Calculated properties

crystal & space group & system & experiment & theory & remark & result \\
\hline
HfSnSeS3 & - & atomically thin sheet & - & DFT (PBE) & - & mean nearest-neighbour distance 2.582 Å; height difference Δz between the highest and lowest atoms 3.277 Å; lattice parameter a 7.385 Å; unit-cell parameter b 13.04 Å; average distance d_avg from S to the 3 nearest atoms 2.590 Å; average distance d_avg from Se to the 3 nearest atoms 2.705 Å \\
orthorhombic Pb2HfSnO6 & Amm2 & N_O center (site 5 of 5), 8.33% N doping & - & DFT (PBE) & - & lattice parameter a 4.149 Å; unit-cell parameter b 8.323 Å; unit-cell edge length c 8.420 Å; average nearest-neighbor distance at the 2-coordinate dopant site 2.159 Å; change in average atomic volume 1.138 % \\
indium(II) telluride (InTe) & - & atomically thin sheet & - & DFT (LDA) & - & IP 5.67 eV \\
triclinic In4GaAlP6 & P1 & - & - & revPBE+D3(BJ) & - & computed widest band gap in the vicinity of the Fermi level 1.093 eV; computed energy of the lowest unoccupied state relative to the highest occupied state 1.093 eV \\
hexagonal InScS3 (10-10) & P63/mmc & 3.6 Å thick layer & - & DFT (PBE) & - & mean nearest-neighbour distance 2.522 Å; vertical distance between the film's topmost and bottommost nuclei 3.830 Å; smallest interatomic separation 2.384 Å \\
CrB-type calcium monosilicide (001) & Cmcm & 13.5 Å thick layer & - & DFT (PBEsol) & - & DOS within ~0.2 eV of EF 0.257 states/eV per atom \\
CaMg2Sb2 & P-3m1 & (10-11) surface, 10.6 Å film & - & DFT (r2SCAN) & - & IP 5.14 eV \\
hexagonal CrNbS4 & P-6m2 & V_S× center (next to 3 Cr), 24-site supercell, all Δμ = 0 relative to the elemental phases & - & optB88-vdW & doubtful: it includes the strain energy of another functional's geometry & defect formation energy 2.15 eV \\
SnGeSiN4 & P21/m & neutral Ge vacancy, 28-atom cell & - & vdW-DF & - & total spin magnetic moment of the cell 4 μB; largest local spin magnetic moment μ_spin 0.865 μB \\
tetragonal WReO6 & P4/mmm & Nb_W center, 1 out of 4 & - & DFT (PBE) & - & lattice parameter a 3.824 Å; unit-cell edge length c 7.662 Å; average nearest-neighbor distance at the 6-coordinate dopant site 1.963 Å; change in average atomic volume 0.933 % \\
pilsenite (Bi4Te3) & R-3m & N_i× center, 28-atom cell, Te-rich growth conditions & - & MACE-MPA-0+D3(BJ) (machine-learned potential) & - & defect formation energy 2.15 eV \\
GeSi5C2 & R3m & (11-20) surface, 8.2 Å film & - & PBE+D3 & - & DOS within ~0.2 eV of EF 0.157 states/eV per atom \\
orthorhombic ordered Hf0.75Zr0.25N (100) & Imm2 & 4.7 Å thick layer & - & DFT (PBE) & - & computed E_gap 0.00 eV \\
MnP-type nickel monosilicide & Pnma & - & a = 5.178, b = 3.331 Å (orthorhombic Pnma, Pnma setting, powder XRD, on the paper's own axes), density 5.86 g/cm³ (B31 (MnP type)) & DFT (PBE) & - & lattice parameter a 5.146 Å; unit-cell parameter b 3.387 Å; unit-cell edge length c 5.607 Å; mass per unit volume 5.898 g/cm³; mean nearest-neighbour distance 2.287 Å; smallest interatomic separation 2.287 Å \\
trigonal lithium zirconium nitride (Li2ZrN2) & P-3m1 & (10-11) slab, 5.0 Å thick layer & - & DFT (PBEsol) & - & IP 2.79 eV \\
MoRuP & P-62m & (10-10) surface, 5.2 Å film & - & DFT (PBE) & - & work function φ 4.21 eV \\